Task: estimate the optB88-vdW result for Sr<sub>4</sub>AsSbBr<sub>2</sub> (space group #10).
Answer: calculated band-gap energy 1.17 eV

Q: What does DFT (LDA) give for Y5Si (space group C2/m) (remark: doubtful: it includes the strain energy of another functional's geometry)?
A: The formation energy from the elements is -0.12 eV per atom.

Task: estimate the vdW-DF3-opt2 result for La4O (space group Pm-3m).
Answer: lowest optical phonon frequency at Γ (imaginary shown as negative) 78.75 1/cm

Task: estimate the DFT-r2SCAN result for HfW<sub>2</sub>C<sub>2</sub> (space group #166).
Answer: resistivity ρ at 300 K 20.4 μΩ cm

Q: What does rev-vdW-DF2 give for SiS<sub>2</sub> (space group #136)?
A: The volume per atom is 17.6 Å³ per atom.
Experimentally, SiS2 (I-42d) has a volume of 21.34 Å³/atom (diffraction).

Q: What does PET-OMAD-S+D3(BJ) (machine-learned potential) give for ZnSiN<sub>2</sub> (space group #166)?
A: The formation energy from the elements is -0.64 eV per atom.

Q: What does PET-OMat-S (machine-learned potential) give for Na<sub>2</sub>SrGeI<sub>6</sub> (space group #146)?
A: The volume per atom is 40.8 Å³ per atom.

Task: estimate the DFT-r2SCAN result for CaLaAgTe<sub>3</sub> (space group #11).
Answer: calculated smallest direct gap 1.172 eV

Task: estimate the OFR2 result for LaAuSn (space group P63mc) (+1% biaxial strain in the (0001) plane).
Answer: energy difference ΔE with respect to the unstrained lattice 2.844 meV per atom and average in-plane stress (σ<sub>xx</sub> + σ<sub>yy</sub>)/2 (tensile > 0) 1.449 GPa

Q: What does LAK give for LuSi (space group #63) (in the HfSi lattice)?
A: The N(E) within ~0.2 eV of E<sub>F</sub> is 0.480 states/eV per atom.

Task: estimate the DFT (LDA) result for Hf2Si (space group I4/mcm) (-1.2% biaxial strain in the (001) plane).
Answer: N(E) within ~0.2 eV of E<sub>F</sub> 0.444 states/eV per atom, energy difference ΔE with respect to the unstrained lattice 5.361 meV per atom and average in-plane stress (σ<sub>xx</sub> + σ<sub>yy</sub>)/2 (tensile > 0) -4.002 GPa

Task: estimate the DFT-HSE06 result for SnPb<sub>3</sub>S<sub>8</sub> (space group #148).
Answer: formation energy from the elements -0.28 eV per atom

Task: estimate the MACE-MPA-0 (machine-learned potential) result for ScNiCuAl (space group #216).
Answer: bulk modulus 112 GPa

Task: estimate the DFT-PBEsol result for MnRh<sub>2</sub> (space group #12) (remark: not the ground state).
Answer: volume per atom 13.1 Å³ per atom

Task: estimate the DFT-HSE06 result for AgHg<sub>2</sub>AlTe<sub>4</sub> (space group #121) (under 1.5 GPa pressure).
Answer: calculated band-gap energy 1.02 eV

Q: What does DFT-PBEsol give for K<sub>5</sub>AuO<sub>2</sub>S (space group #123) (remark: without LO-TO splitting)?
A: The maximum zone-center phonon frequency (no LO-TO splitting) is 611 1/cm.

Q: What does DFT-PBEsol give for KSr<sub>2</sub>NSe (space group #123)?
A: The VRH shear modulus G is 26.91 GPa, the E<sub>VRH</sub> is 66.03 GPa, the C<sub>11</sub> is 93.81 GPa, the C<sub>12</sub> is 26.03 GPa, the C<sub>13</sub> is 11.21 GPa and the C<sub>33</sub> is 81.15 GPa.

Q: What does r²SCAN+rVV10 give for CdSbO<sub>2</sub>F (space group #11)?
A: The calculated smallest direct gap is 2.537 eV.

Q: What does DFT-r2SCAN give for MnTiNbAu (space group #99)?
A: The lowest optical phonon frequency at Γ (imaginary shown as negative) is 113.7 1/cm.

Task: estimate the DFT-PBEsol result for MoRuAl (space group #107).
Answer: bulk modulus 232 GPa

Q: What does DFT-r2SCAN give for MgCd<sub>3</sub>Hg<sub>2</sub>S<sub>6</sub> (space group #156) (-0.8% strain applied along the [11-20] axis)?
A: The calculated band-gap energy is 0.77 eV.

Task: estimate the PBEsol+D3(BJ) result for LiBC (space group #187).
Answer: formation energy from the elements -0.42 eV per atom

Q: What does PET-OMat-S (machine-learned potential) give for LiZrCu<sub>4</sub> (space group #216)?
A: The volume per atom is 14.0 Å³ per atom.

Task: estimate the DFT-r2SCAN result for rocksalt ZrC.
Answer: formation energy from the elements -1.07 eV per atom
In the lab, ZrC (Fm-3m) shows a formation enthalpy of -184.6 kJ/mol (fcc, 298 K).

Task: estimate the DFT-HSE06 result for Sr<sub>2</sub>Ca<sub>2</sub>Mg<sub>2</sub>SbAsP<sub>2</sub> (space group #8).
Answer: mean separation ⟨d⟩ between phosphorus and its 6 closest neighbors 2.899 angstrom and mean separation ⟨d⟩ between antimony and its 6 closest neighbors 3.097 angstrom

Q: What does PET-MAD-S 1.6 (machine-learned potential) give for Sr5SeS3Te (space group Cm)?
A: The VRH shear modulus G is 30.13 GPa, the E<sub>VRH</sub> is 74.29 GPa, the max. Γ phonon freq. (computed cell) is 229.4 1/cm, the mixing enthalpy with respect to I4/m Sr<sub>5</sub>Se<sub>4</sub>Te and I4/m Sr<sub>5</sub>S<sub>4</sub>Te is 3.687 meV per atom, the isotropic Poisson ratio (VRH) is 0.233 and the longitudinal wave velocity of the polycrystalline aggregate is 4.604 km/s.

Task: estimate the r²SCAN+rVV10 result for Ta<sub>4</sub>NiAl (space group #97).
Answer: formation energy from the elements -0.19 eV per atom

Task: estimate the DFT-r2SCAN result for TiMo<sub>2</sub>Si<sub>2</sub>C<sub>5</sub> (space group #160) ((0001)-plane biaxial strain: +2%, cell clamped out of plane).
Answer: average nearest-neighbor distance 1.962 angstrom, min. Ti–1NN distance 2.000 angstrom and longest center-to-vertex distance in the Ti coordination polyhedron 2.134 angstrom

Q: What does DFT-r2SCAN give for ordered InP<sub>0.4</sub>As<sub>0.6</sub> (space group #119)?
A: The calculated band-gap energy is 0.42 eV.
In the lab, InP0.4As0.6 (alloy, F-43m) shows a band gap of 0.79 eV (film, 77 K, photoluminescence).

Q: What does MS1 give for Sc<sub>3</sub>PS<sub>2</sub> (space group #71)?
A: The volume per atom is 18.4 Å³ per atom.

Q: What does DFT-PBEsol give for ordered Ga<sub>0.375</sub>Al<sub>0.625</sub>P (space group #160)?
A: The volume per atom is 20.3 Å³ per atom.

Task: estimate the DFT-PBEsol result for AlZrCN (space group R3m).
Answer: volume per atom 10.8 Å³ per atom